First-principles data

CrTaF₆ [Fm-3m, No. 225] by r²SCAN => largest on-site spin moment 3.886 μ_B
InGeCrF₆ [P3, No. 143], -1.5% uniaxial strain along [11-20] by TPSSh => largest on-site spin moment 2.845 μ_B
DyAu3Ga2 [P6/mmm] by PBEsol+SOC => largest on-site spin moment 4.395 μ_B, largest magnitude of the atomic orbital moment μ_L 2.641 μ_B
BaMn₂Bi₂ [I4/mmm, No. 139], at 0.5 GPa by r²SCAN => largest on-site spin moment 4.367 μ_B [expt.: BaMn2Bi2 (ThCr2Si2-type, I4/mmm) at ambient pressure: ordered moment = 3.83 μB (single crystal, for Mn, 4 K, single-crystal neutron diffraction)]
O [P42/mnm] by HSE06+D3 => largest on-site spin moment 0.830 μ_B
Na₂MnSnS₄ [I-4, No. 82], +2% biaxial strain in the (001) plane by LDA => largest on-site spin moment 4.064 μ_B
NiSnO3 [R-3] by vdW-DF2 => largest on-site spin moment 1.588 μ_B
K3MgCuBiO6 [C2] by HSE06 => largest on-site spin moment 0.760 μ_B
wolframite-type nickel(II) molybdate [P2/c, No. 13], -1% biaxial strain in the (010) plane by HSE06 (remark: not the ground state) => largest on-site spin moment 1.740 μ_B, energy relative to the unstrained structure 1.877 meV per atom, mean in-plane normal stress in the tension-positive convention -2.896 GPa [expt.: unstrained NiMoO4 (C2/m): ordered moment = 1.45 μB (for Ni, 1.5 K, neutron powder diffraction)]
Cu₂MnZrTe₄ [Fmm2, No. 42] by WC => largest on-site spin moment 4.209 μ_B
LaOsH6 [R-3m], on the lattice of ThOsH6 by GGA-PBEsol (remark: doubtful: the result may have an error that comes from the set-up or the analysis) => largest on-site spin moment 0.346 μ_B
MoGaOCl₄ [C2, No. 5] by LC-ωPBE => largest on-site spin moment 0.541 μ_B
CsNdO2 [R-3m], at 8 GPa by vdW-DF2 (remark: doubtful: the cell isn't fully relaxed) => largest on-site spin moment 2.846 μ_B
NaLi₂MoF₆ [R-3, No. 148], -1.5% uniaxial strain along [0001] by GGA-PBEsol => largest on-site spin moment 1.913 μ_B, energy relative to the unstrained structure 0.599 meV per atom, uniaxial stress σ (positive in tension) -1.034 GPa
BaSrCaFeO₅ [Imm2, No. 44], at 8 GPa by optB86b-vdW (remark: doubtful) => largest on-site spin moment 1.844 μ_B
CrAlS3 [Cmc21] by optB88-vdW+U => largest on-site spin moment 3.074 μ_B
GdHBr2 [P63/mmc], on the lattice of ErHBr2 by LDA (VWN) => largest on-site spin moment 6.954 μ_B
Ba₂NiN₂ [Fmmm, No. 69] by HSE06 => largest on-site spin moment 1.274 μ_B
AgNi₂AlO₄ [I-42m, No. 121], +1.2% biaxial strain in the (110) plane by PBEsol+U => largest on-site spin moment 1.637 μ_B
MnPbSeTe [Pmn21] by r2SCAN+rVV10 (remark: not the ground state) => largest on-site spin moment 4.481 μ_B
AgCuF₆ [P312, No. 149] by WC (remark: doubtful: a missing or small moment may come from starting with too little spin, or none) => largest on-site spin moment 0.000 μ_B
Na3MnH6 [R-3], -1.2% biaxial strain in the (11-20) plane by r²SCAN => largest on-site spin moment 1.671 μ_B, energy relative to the unstrained structure 0.393 meV per atom, mean in-plane normal stress in the tension-positive convention -0.850 GPa
SbCrO3 [R3c] by LDA => largest on-site spin moment 2.193 μ_B
EuInAlGe₂ [P3m1, No. 156] by rVV10+U+SOC => largest on-site spin moment 6.674 μ_B, largest magnitude of the atomic orbital moment μ_L 0.041 μ_B